DFT results

DFT-r2SCAN predicts that MnFeNiGa (F4̄3m, #216) (P = 2.5 GPa) (remark: without LO-TO splitting) has a highest phonon wavenumber at q = 0 (without LO–TO splitting) of 277 1/cm.

MACE-MPA-0 (machine-learned potential) gives MgAl2TiO6 (R3) (-3.6% uniaxial strain along [0001], other dimensions held) (remark: without LO-TO splitting) a highest phonon wavenumber at q = 0 (without LO–TO splitting) of 731 1/cm.

PET-OMat-S (machine-learned potential) predicts that Nb5In (P4/mmm) (remark: without LO-TO splitting) has a highest phonon wavenumber at q = 0 (without LO–TO splitting) of 212 1/cm.

DFT-PBEsol gives Cu₃Ga (Fm3̄m, #225) (remark: without LO-TO splitting) a highest phonon wavenumber at q = 0 (without LO–TO splitting) of 218 1/cm.

SevenNet-l3i5 (machine-learned potential) predicts that HfNbZnC (P3̄m1, #164) (remark: without LO-TO splitting) has a highest phonon wavenumber at q = 0 (without LO–TO splitting) of 523 1/cm.

MACE-MPA-0 (machine-learned potential) predicts that Ti₄TaC₄ (I4/m, #87) (remark: without LO-TO splitting) has a highest phonon wavenumber at q = 0 (without LO–TO splitting) of 668 1/cm.

HISS gives CsLaIn₂Br₆ (R3, #146) (remark: without LO-TO splitting) a highest phonon wavenumber at q = 0 (without LO–TO splitting) of 153 1/cm.

PET-OMat-S (machine-learned potential) predicts that Cu₃NiAl₈ (Pm3̄m, #221) (remark: without LO-TO splitting) has a highest phonon wavenumber at q = 0 (without LO–TO splitting) of 323 1/cm.

MACE-MPA-0 (machine-learned potential) gives ScAlTa₂O₈ (Cmmm, #65) (remark: without LO-TO splitting) a highest phonon wavenumber at q = 0 (without LO–TO splitting) of 784 1/cm.

MACE-MPA-0 (machine-learned potential) predicts that zinc monoxide (under biaxial strain of +1.2% in the (101̄0) plane) (remark: without LO-TO splitting) has a highest phonon wavenumber at q = 0 (without LO–TO splitting) of 496 1/cm. Measurements on ZnO (P63mc) find a highest zone-centre phonon of 552 cm⁻¹ (the silent B1 mode, at 10 K, by inelastic neutron scattering, on a single crystal).

DFT-r2SCAN gives CoMnO₃ (R3, #146) (in the CoNbO₃ lattice) (remark: doubtful: the run may have ended in a false, metastable or unconverged electronic or spin state; without LO-TO splitting) a highest phonon wavenumber at q = 0 (without LO–TO splitting) of 518 1/cm.

DFT-r2SCAN predicts that SrPdCl6 (R-3m) (remark: without LO-TO splitting) has a highest phonon wavenumber at q = 0 (without LO–TO splitting) of 321 1/cm.